Calculated properties

AgCo4WNb2 [Pmmm] (+3% uniaxial strain along [100], other dimensions held) was studied in PBEsol, where its calculated bandgap energy equals 0.0 eV.
Within HSE06, Ti2Ni4AlGa [P4/mmm] (remark: doubtful: it relaxed to a cell whose proportions differ from the given one's by over 8%) is found to have a density of states within about 0.2 eV of the Fermi energy of 0.564 states/eV per atom.
Within rVV10, C3H6CrN2O6 [P21/m] (remark: without LO-TO splitting) is found to have a highest Γ-point phonon frequency of 3486 cm^-1.
Within PBEsol, Cu5AgNi2 [C2/m] (+3% uniaxial strain along [001], other dimensions held) is found to have a magnetic moment per atom of 0.0 μB per atom.
SnCdSTe [P4/mmm] (at 2 GPa) was studied in r2SCAN, where its cell length a equals 4.235 angstrom, its lattice constant c equals 5.708 angstrom, its ρ_calc equals 6.339 g cm⁻³, its nearest-neighbor distance averaged over all atoms equals 2.854 angstrom and its avg. NN distance at the Cd site (6 neighbors) equals 2.948 angstrom.
Within MS2, antifluorite SnMg2 is found to have a density of states within about 0.2 eV of the Fermi energy of 0.060 states/eV per atom.
Within HSE06+D3, CdBi2S4 [R-3m] (+1.5% uniaxial strain along [1-100]) is found to have a calculated minimum direct energy gap of 1.651 eV, an elastic strain energy of 1.186 meV per atom and a σ (uniaxial, tension positive) of 1.129 GPa.
Within PBEsol, Zr2MoAu [P4/mmm] is found to have a formation energy of -0.4 eV per atom.
NbIr2Rh [Cmcm] was studied in MACE-MPA-0 (machine-learned potential), where its G_Hill equals 151.4 GPa, its modulus of elasticity (Hill average) equals 393.5 GPa, its Hill-averaged Poisson ratio equals 0.300, its polycrystalline longitudinal sound velocity equals 5.740 km/s, its vt (polycrystal) equals 3.069 km/s and its Debye temperature from elastic constants equals 413.9 K.
Within r2SCAN, VWO4 [I41md] is found to have a formation energy of -2.4 eV per atom.
Within evGW0@r2SCAN, C6H14N4O4S2 [P-1] is found to have a calculated minimum direct energy gap of 6.223 eV.
SrAu2SnSe4 [I222] was studied in MACE-MPA-0 (machine-learned potential) (remark: doubtful: it relaxed to a cell whose proportions differ from the given one's by over 8%; without LO-TO splitting), where its highest Γ-point phonon frequency equals 212 cm^-1.
In3GaP2Sb2 [Pm] was studied in vdW-DF, where its density of states within about 0.2 eV of the Fermi energy equals 0.090 states/eV per atom.
SrCuGe [P63/mmc] was studied in HSE06, where its density of states within about 0.2 eV of the Fermi energy equals 0.466 states/eV per atom, its G_Hill equals 10.62 GPa, its modulus of elasticity (Hill average) equals 29.88 GPa, its c11 equals 79.31 GPa, its c12 equals 78.61 GPa and its c13 equals 21.37 GPa.
Within HSE06, BiInS2 [C2/c] is found to have a calculated bandgap energy of 0.0 eV.
MnZn3O4 [Pmmm] was studied in PBEsol, where its compression modulus equals 181 GPa.
CO2 [Pbcn] (at 2 GPa) was studied in HSE06+D3, where its mean atomic volume equals 13 Å³ per atom. In experiments on CO2 (Pa-3) at ambient pressure, the volume is 14.82 Å³/atom (150 K, diffraction).
Ti2Ca2As2OCl2 [I4/mmm] was studied in PBEsol, where its density of states within about 0.2 eV of the Fermi energy equals 0.482 states/eV per atom and its largest single-site spin moment (m_max) equals 0.000 μ_B.
ZrYNO2 [I212121] (at 8 GPa) was studied in r2SCAN, where its harmonic average of the effective mass of holes over crystal directions equals 1.069 m0.
Within r2SCAN, Al5NiCu2Co2 [P-1] is found to have a formation energy of -0.4 eV per atom.
TiWO4 [Pnna] was studied in PBEsol, where its ρ_calc equals 8.421 g cm⁻³, its nearest-neighbor distance averaged over all atoms equals 1.954 angstrom, its cell length a equals 4.890 angstrom, its b equals 9.448 angstrom, its lattice constant c equals 5.049 angstrom and its avg. NN distance at the Ti site (4 neighbors) equals 1.948 angstrom.
Within HSE06@PBE, Pb2Sn2GeSTe4 [Imm2] (+1% biaxial strain in the (001) plane) is found to have a calculated minimum direct energy gap of 0.976 eV.
Within PBEsol, Al3Ru2 [I4/mmm] (+0.75% uniaxial strain along [100]) is found to have a mean atomic volume of 13 Å³ per atom.
Within PBEsol, ordered Ge0.5Si0.5O2 [C2] (remark: doubtful) is found to have a nearest-neighbor distance averaged over all atoms of 1.650 angstrom.
Pb2SnTiO6 [Fm-3m] was studied in MACE-MPA-0 (machine-learned potential), where its mean atomic volume equals 13 Å³ per atom.
orthorhombic perovskite InBiO3 [Pna21] was studied in HSE06, where its calculated minimum direct energy gap equals 4.273 eV and its median optical excitation energy equals 7.344 eV.
AuNb8 [I4/mmm] (-2% biaxial strain in the (001) plane) was studied in PBEsol, where its density of states within about 0.2 eV of the Fermi energy equals 0.867 states/eV per atom, its elastic strain energy equals 12.31 meV per atom and its half-trace of the in-plane stress tensor (compression negative) equals -5.576 GPa.
Au4In3Sb3 [P3m1] (-1% biaxial strain in the (0001) plane) was studied in r2SCAN, where its cell length a equals 4.539 angstrom, its lattice constant c equals 13.45 angstrom, its ρ_calc equals 10.36 g cm⁻³, its nearest-neighbor distance averaged over all atoms equals 2.819 angstrom, its minimum first-shell coordination distance d_min of Au equals 2.776 angstrom and its maximum distance from Au to its first-shell neighbors equals 3.097 angstrom.
ZrCo5 [F-43m] was studied in PET-OMat-S (machine-learned potential), where its mean atomic volume equals 13 Å³ per atom.
Li2MgBeN2 [R3m] was studied in PBEsol, where its formation energy equals -0.7 eV per atom.
Within HSE06+D3(BJ), C22H24Te4 [P-1] (remark: doubtful: the cell isn't fully relaxed) is found to have a calculated minimum direct energy gap of 1.638 eV and a harmonic average of the effective mass of holes over crystal directions of 3.253 m0.
Within MACE-MPA-0 (machine-learned potential), Cs3In3As2 [R-3m] is found to have a mean atomic volume of 38 Å³ per atom.